r2SCAN meta-GGA predicts that ZnGa2SiP4 (I-42m) has an atomic volume of 19.6 A^3/atom.
r2SCAN meta-GGA gives SrCdAl3 (I4mm) an atomic volume of 22.8 A^3/atom.
r2SCAN meta-GGA gives V8C6Br (Immm) (spin polarisation off) an atomic volume of 10.6 A^3/atom.
r2SCAN meta-GGA predicts that rocksalt yttrium nitride (Fm-3m) has an atomic volume of 14.7 A^3/atom. As measured, it has a volume of 14.65 Å³/atom (diffraction).
r2SCAN meta-GGA gives Mg5Nb4O15 (P-3c1) an atomic volume of 11.1 A^3/atom.
HSE06 hybrid DFT gives LuMoO4 (P-1) an atomic volume of 12.7 A^3/atom.
r²SCAN+rVV10 predicts that Nb2Si (I4/mcm) has an atomic volume of 16.2 A^3/atom.
r2SCAN meta-GGA predicts that Cs3NaAu3 (C2/m) has an atomic volume of 38.1 A^3/atom.
r2SCAN meta-GGA gives Pr2CuAg (P4/mmm) an atomic volume of 25.1 A^3/atom.
r2SCAN meta-GGA gives HfMoO4 (Cmmm) an atomic volume of 12.1 A^3/atom.
r2SCAN meta-GGA gives Ti13O22 (P-1) an atomic volume of 10.7 A^3/atom.
r²SCANh gives Rb4BiIn(IO3)10 (C2) (spin polarisation off) an atomic volume of 17.1 A^3/atom.
r2SCAN meta-GGA gives CuHg2InS4 (Pmn21) an atomic volume of 23.5 A^3/atom.
r2SCAN meta-GGA gives Hf36B (P-3m1) (spin polarisation off) an atomic volume of 21.9 A^3/atom.
r2SCAN meta-GGA predicts that Zr7TcO16 (P1) has an atomic volume of 11.4 A^3/atom.
r2SCAN meta-GGA predicts that ScTi4N6 (C2/m) has an atomic volume of 10.4 A^3/atom.